{"formula": "GaSe (gallium selenide)", "sg": "F-43m, No. 216", "xc": "HSE06 hybrid DFT", "calculated energy gap [eV]": 0.00, "lab value": "GaSe (phase not stated): band gap = 2.13 eV (low temperature, exciton energy plus binding energy, exciton spectroscopy)"}
{"formula": "ordered BCl0.5Br2.5", "sg": "Pm, No. 6", "xc": "r²SCAN+D3(BJ)", "calculated energy gap [eV]": 4.11}
{"formula": "LiCuBi2Se4", "sg": "P2/m", "xc": "r2SCAN meta-GGA", "calculated energy gap [eV]": 0.21}
{"formula": "Li3PO4", "sg": "I-42m", "xc": "r²SCAN+D4", "calculated energy gap [eV]": 6.92, "lab value": "Li3PO4 (Pnma): optical gap = 8.16 eV (single crystal, 293 K, optical absorption edge at K = 100 cm-1)"}
{"formula": "Sr2ZrSnO6", "sg": "P4/mmm, No. 123", "xc": "DD-PBE0", "calculated energy gap [eV]": 4.87}
{"formula": "Cs4RbAuO2Se", "sg": "P4/mmm", "xc": "HSEsol", "calculated energy gap [eV]": 2.29}
{"formula": "AgSbGa2S5", "case": "sheet, +2% biaxial strain in its plane", "xc": "r2SCAN meta-GGA", "calculated energy gap [eV]": 0.00}
{"formula": "RbUO3Cl", "sg": "P21/m, No. 11", "xc": "DFT (PBEsol)", "calculated energy gap [eV]": 1.83}
{"formula": "Ir3Fe", "sg": "Cmcm, No. 63", "case": "+2% equibiaxial strain in (001)", "xc": "HSE06 hybrid DFT", "calculated energy gap [eV]": 0.00}
{"formula": "C10H5F5Fe", "sg": "P21/m, No. 11", "xc": "SOGGA11-X", "calculated energy gap [eV]": 7.05}
{"formula": "Hf2VS4Se2", "sg": "P3m1, No. 156", "xc": "r²SCAN+D3(BJ)", "remark": "doubtful: so small a gap may close between the k-points", "calculated energy gap [eV]": 0.03}
{"formula": "Zr3SSe3Te2", "sg": "P3m1", "case": "+2.4% biaxial strain in the (0001) plane", "xc": "r²SCAN+D3(BJ)", "remark": "doubtful: the gap is so narrow that the bands may be crossed or inverted", "calculated energy gap [eV]": 0.09}